Simulation summary

formula & symmetry & expt. & method & result \\
\hline
YMoN$_3$ & P2$_1$/m & - & r2SCAN & ∂E$_g$/∂p 11.1 meV/GPa; calculated bandgap volume deformation potential α$_V$ -1.45 eV; calculated rate of change of the minimum vertical gap with the natural logarithm of volume -2.25 eV; bulk modulus 131 GPa \\
MgCN2 & I-42d & - & r2SCAN & ∂E$_g$/∂p 79.6 meV/GPa; calculated bandgap volume deformation potential α$_V$ -3.15 eV; calculated rate of change of the minimum vertical gap with the natural logarithm of volume -2.83 eV; bulk modulus 39.6 GPa \\
BaIn$_2$HfF$_8$ & P2/m & - & r2SCAN & ∂E$_g$/∂p -34.6 meV/GPa; calculated bandgap volume deformation potential α$_V$ 0.95 eV; calculated rate of change of the minimum vertical gap with the natural logarithm of volume 0.29 eV; bulk modulus 27.4 GPa \\
YCrO$_4$ & I4$_1$22 & YCrO4 (zircon, I41/amd): bulk modulus = 136 GPa (powder, 300 K, high-pressure XRD) & r²SCAN+U & ∂E$_g$/∂p 1.8 meV/GPa; calculated bandgap volume deformation potential α$_V$ -0.24 eV; calculated rate of change of the minimum vertical gap with the natural logarithm of volume 0.19 eV; d(log moment)/d(log volume) 0.36; bulk modulus 135 GPa \\
Na(ClO$_2$)F$_2$ & Cmcm & - & r2SCAN & ∂E$_g$/∂p 70.5 meV/GPa; calculated bandgap volume deformation potential α$_V$ -1.47 eV; calculated rate of change of the minimum vertical gap with the natural logarithm of volume -1.47 eV; bulk modulus 20.9 GPa \\
C$_8$H$_{13}$NO$_3$S & P2$_1$ & - & r²SCAN+rVV10 & ∂E$_g$/∂p 120 meV/GPa; calculated bandgap volume deformation potential α$_V$ -1.66 eV; calculated rate of change of the minimum vertical gap with the natural logarithm of volume -1.96 eV; bulk modulus 13.8 GPa \\
FrVBr$_3$ & P6$_3$/mmc & - & r²SCAN+U+rVV10 & ∂E$_g$/∂p -25.4 meV/GPa; calculated bandgap volume deformation potential α$_V$ 0.49 eV; calculated rate of change of the minimum vertical gap with the natural logarithm of volume 0.49 eV; d(log moment)/d(log volume) 0.07; bulk modulus 19.2 GPa \\
MgSb$_2$F$_{12}$ & P$\bar{1}$ & - & r²SCAN+rVV10 & ∂E$_g$/∂p 0.9 meV/GPa; calculated bandgap volume deformation potential α$_V$ -0.02 eV; calculated rate of change of the minimum vertical gap with the natural logarithm of volume 0.05 eV; bulk modulus 26.0 GPa \\
Bi$_2$MgS$_4$ & C2/m & - & r2SCAN & ∂E$_g$/∂p -38.6 meV/GPa; calculated bandgap volume deformation potential α$_V$ 1.15 eV; calculated rate of change of the minimum vertical gap with the natural logarithm of volume 1.51 eV; bulk modulus 29.9 GPa \\
KCu$_4$AsS$_4$ & P2$_1$ & - & r2SCAN & ∂E$_g$/∂p -33.9 meV/GPa; calculated bandgap volume deformation potential α$_V$ 1.54 eV; bulk modulus 45.5 GPa \\
PbV$_2$O$_6$ & Pnma & bulk modulus = 86.1 GPa (synchrotron powder X-ray diffraction under pressure in neon) & r2SCAN & ∂E$_g$/∂p -63.1 meV/GPa; calculated bandgap volume deformation potential α$_V$ 4.69 eV; calculated rate of change of the minimum vertical gap with the natural logarithm of volume 5.22 eV; bulk modulus 74.4 GPa \\
wurtzite BeS & P63mc & BeS (F-43m): bulk modulus = 105 GPa & r2SCAN & ∂E$_g$/∂p -38.0 meV/GPa; calculated bandgap volume deformation potential α$_V$ 3.69 eV; calculated rate of change of the minimum vertical gap with the natural logarithm of volume -0.26 eV; bulk modulus 97.1 GPa \\
In$_2$IrO$_6$ & Pnnm & - & r2SCAN & ∂E$_g$/∂p -12.1 meV/GPa; calculated bandgap volume deformation potential α$_V$ 1.26 eV; calculated rate of change of the minimum vertical gap with the natural logarithm of volume 1.26 eV; d(log moment)/d(log volume) 0.27; bulk modulus 104 GPa \\
Cu$_2$CdGeS$_4$ & I$\bar{4}$2m & - & r2SCAN & ∂E$_g$/∂p 55.2 meV/GPa; calculated bandgap volume deformation potential α$_V$ -4.27 eV; calculated rate of change of the minimum vertical gap with the natural logarithm of volume -4.27 eV; bulk modulus 77.3 GPa \\
AgPdF$_6$ & P$\bar{1}$ & - & r2SCAN & ∂E$_g$/∂p -13.7 meV/GPa; calculated bandgap volume deformation potential α$_V$ 0.48 eV; calculated rate of change of the minimum vertical gap with the natural logarithm of volume -0.31 eV; d(log moment)/d(log volume) 0.05; bulk modulus 35.2 GPa \\
Ag$_2$SnF$_7$ & C2/c & - & r2SCAN & ∂E$_g$/∂p 14.9 meV/GPa; calculated bandgap volume deformation potential α$_V$ -0.59 eV; calculated rate of change of the minimum vertical gap with the natural logarithm of volume 1.22 eV; d(log moment)/d(log volume) 0.06; bulk modulus 39.5 GPa \\
Fe$_2$CrSe$_4$ & P$\bar{1}$ & - & r2SCAN & ∂E$_g$/∂p -3.2 meV/GPa; calculated bandgap volume deformation potential α$_V$ 0.16 eV; calculated rate of change of the minimum vertical gap with the natural logarithm of volume 0.16 eV; d(log moment)/d(log volume) 0.34; bulk modulus 51.0 GPa \\
ordered W$_{0.5}$Mo$_{0.5}$Se$_{0.5}$S$_{1.5}$ & P$\bar{6}$m2 & - & r²SCAN+rVV10 & ∂E$_g$/∂p -27.8 meV/GPa; calculated bandgap volume deformation potential α$_V$ 1.13 eV; calculated rate of change of the minimum vertical gap with the natural logarithm of volume -1.63 eV; bulk modulus 40.5 GPa \\
Ta2RuPdSn2 & I-42d & - & r2SCAN & ∂E$_g$/∂p 4.4 meV/GPa; calculated bandgap volume deformation potential α$_V$ -0.75 eV; calculated rate of change of the minimum vertical gap with the natural logarithm of volume 0.08 eV; bulk modulus 171 GPa \\
Ag$_2$SiSe$_3$ & Cmc2$_1$ & - & r²SCAN+rVV10 & ∂E$_g$/∂p 3.3 meV/GPa; calculated bandgap volume deformation potential α$_V$ -0.14 eV; calculated rate of change of the minimum vertical gap with the natural logarithm of volume -1.93 eV; bulk modulus 43.6 GPa \\
Ca$_2$Ru$_2$O$_7$ & Fd$\bar{3}$m & - & r2SCAN & ∂E$_g$/∂p -2.3 meV/GPa; calculated bandgap volume deformation potential α$_V$ 0.39 eV; calculated rate of change of the minimum vertical gap with the natural logarithm of volume 0.27 eV; d(log moment)/d(log volume) 0.29; bulk modulus 168 GPa \\
Sc7CBr12 & R3 & - & r²SCAN+rVV10 & ∂E$_g$/∂p -27.2 meV/GPa; calculated bandgap volume deformation potential α$_V$ 0.88 eV; calculated rate of change of the minimum vertical gap with the natural logarithm of volume 0.49 eV; d(log moment)/d(log volume) 2.53; bulk modulus 32.5 GPa \\
Ba$_2$OsO$_6$ & Fm$\bar{3}$m & - & r2SCAN & ∂E$_g$/∂p -2.9 meV/GPa; calculated bandgap volume deformation potential α$_V$ 0.19 eV; calculated rate of change of the minimum vertical gap with the natural logarithm of volume 0.14 eV; bulk modulus 64.0 GPa \\
BaZnGaF$_7$ & P2$_1$/c & - & r2SCAN & ∂E$_g$/∂p 38.1 meV/GPa; calculated bandgap volume deformation potential α$_V$ -2.50 eV; calculated rate of change of the minimum vertical gap with the natural logarithm of volume -2.69 eV; bulk modulus 65.7 GPa \\
FeIn$_2$O$_4$ & I4$_1$/amd & - & r²SCAN+U & ∂E$_g$/∂p 2.8 meV/GPa; calculated bandgap volume deformation potential α$_V$ -0.43 eV; calculated rate of change of the minimum vertical gap with the natural logarithm of volume -0.63 eV; d(log moment)/d(log volume) 0.02; bulk modulus 154 GPa \\
Sr$_{12}$Ti$_8$O$_{27}$ & P$\bar{1}$ & - & r²SCAN+U & ∂E$_g$/∂p -27.2 meV/GPa; calculated bandgap volume deformation potential α$_V$ 3.70 eV; bulk modulus 136 GPa \\
Bi$_2$RuO$_5$ & P2$_1$/c & - & r2SCAN & ∂E$_g$/∂p -12.9 meV/GPa; calculated bandgap volume deformation potential α$_V$ 0.95 eV; calculated rate of change of the minimum vertical gap with the natural logarithm of volume 1.05 eV; d(log moment)/d(log volume) 0.45; bulk modulus 73.6 GPa \\
sillenite Bi$_{25}$FeO$_{40}$ & P23 & - & r²SCAN+U & ∂E$_g$/∂p -4.6 meV/GPa; calculated bandgap volume deformation potential α$_V$ 0.28 eV; d(log moment)/d(log volume) 0.01; bulk modulus 59.8 GPa \\
MgCr$_2$F$_{12}$ & P$\bar{1}$ & - & r²SCAN+U+rVV10 & ∂E$_g$/∂p -26.5 meV/GPa; calculated bandgap volume deformation potential α$_V$ 0.66 eV; calculated rate of change of the minimum vertical gap with the natural logarithm of volume 0.85 eV; d(log moment)/d(log volume) -0.01; bulk modulus 24.9 GPa \\
RbSc(SO4)2 & P-3m1 & - & r2SCAN & ∂E$_g$/∂p 9.8 meV/GPa; calculated bandgap volume deformation potential α$_V$ -0.24 eV; calculated rate of change of the minimum vertical gap with the natural logarithm of volume -0.60 eV; bulk modulus 24.6 GPa \\
BaYFe$_2$O$_5$ & P4/mmm & - & r²SCAN+U & ∂E$_g$/∂p 28.8 meV/GPa; calculated bandgap volume deformation potential α$_V$ -4.08 eV; calculated rate of change of the minimum vertical gap with the natural logarithm of volume -4.61 eV; d(log moment)/d(log volume) 0.07; bulk modulus 142 GPa \\
Sr2MnZrSe5 & Cmc21 & - & r²SCAN+rVV10 & ∂E$_g$/∂p -70.0 meV/GPa; calculated bandgap volume deformation potential α$_V$ 2.94 eV; calculated rate of change of the minimum vertical gap with the natural logarithm of volume 2.67 eV; d(log moment)/d(log volume) 0.12; bulk modulus 42.0 GPa \\